* RbC2O2 [C2/m], on the lattice of CsC2O2: HLE16 calculated direct gap E_g,dir 3.202 eV
* Na3VS3Se [R3m], on the lattice of Ag3VS3Se: vdW-DF3-opt1 calculated direct gap E_g,dir 1.822 eV
* tetragonal Al4NSb3 [I-42m, #121], ε = +4.5% along [110], all other strain components zero: hybrid DFT (HSE06) calculated direct gap E_g,dir 0.717 eV, strain energy per atom 18.79 meV per atom, σ (uniaxial, tension positive) 5.636 GPa
* hexagonal Ga4Se3S [P63mc, #186], +2.4% biaxial strain in (0001), no Poisson relaxation: revTPSS calculated direct gap E_g,dir 0.862 eV
* K3LuBi2O8 [P-3m1]: DFT-PBEsol calculated direct gap E_g,dir 1.325 eV
* In4SeS3 [Cm]: M06-SX calculated direct gap E_g,dir 1.662 eV
* BaCaMgTe3 [Cmcm]: DFT (r2SCAN) calculated direct gap E_g,dir 2.028 eV
* trigonal Al3PAsSb [P3m1, #156]: DFT-PBEsol calculated direct gap E_g,dir 0.504 eV
* monoclinic PNO [Cc, #9]: hybrid DFT (HSE06) calculated direct gap E_g,dir 7.288 eV
* hexagonal BN [P-6m2, #187], uniaxial strain ε = -1.5% along [1-100]: r2SCANh calculated direct gap E_g,dir 5.878 eV [expt.: BN (hexagonal layered, P63/mmc): smallest direct gap = 6.36 eV (film, 300 K, photocurrent excitation spectroscopy)]
* rhombohedral ZnCdSSe [R3m, #160], uniaxial strain ε = -3% along [0001]: HLE17 calculated direct gap E_g,dir 1.691 eV [expt.: Cd0.5Zn0.5S0.5Se0.5 (wurtzite, P63mc): band gap = 2.45 eV (film, 300 K, optical transmission)]
* orthorhombic Zn2Mg2STe3 [Pmm2, #25], uniaxial strain ε = +3% along [100]: HSEsol calculated direct gap E_g,dir 2.059 eV
* tetragonal Al2CS [I-42d, #122]: DD-r2SCANH calculated direct gap E_g,dir 2.996 eV
* Ga8PAs5Sb2 [R3m], on the lattice of Al8PAs5Sb2: hybrid DFT (HSE06) calculated direct gap E_g,dir 0.298 eV
* triclinic Hg2AsI2 [P-1, #2], P = 8 GPa: r2SCAN+D3(BJ)-ATM+SOC calculated direct gap E_g,dir 1.446 eV
* NaIrS2 [R-3m]: DD-RSH-CAM calculated direct gap E_g,dir 2.564 eV
* tetragonal ZnMg4Te5 [I-4m2, #119]: DFT (r2SCAN) calculated direct gap E_g,dir 2.513 eV
* Ba2AuP [Fm-3m], +1.5% biaxial strain in the (111) plane, other dimensions held: HISS+SOC calculated direct gap E_g,dir 1.404 eV
* rhombohedral GaLaO3: DFT-PBEsol calculated direct gap E_g,dir 3.829 eV [expt.: GaLaO3 (orthorhombic perovskite, Pnma): band gap = 4.4 eV]
* monoclinic Al2O3 [C2/m, #12], at the lattice parameters of Ga2O3: r2SCANh calculated direct gap E_g,dir 5.629 eV [expt.: unstrained Al2O3 (sapphire, R-3c): band gap = 9.0 eV (300 K)]
* hexagonal CaSiTeO6 [P-6c2, #188], uniaxial strain ε = +3% along [0001]: hybrid DFT (HSE06) calculated direct gap E_g,dir 5.619 eV
* Al2TeSe [R3m]: GW (G0W0 from r2SCAN) calculated direct gap E_g,dir 2.523 eV
* orthorhombic AgLuSrSe3 [Cmcm, #63]: hybrid DFT (HSE06) calculated direct gap E_g,dir 2.419 eV
* Ga3PAs2 [I-4m2], +2.4% biaxial strain in the (001) plane: hybrid DFT (HSE06) calculated direct gap E_g,dir 1.407 eV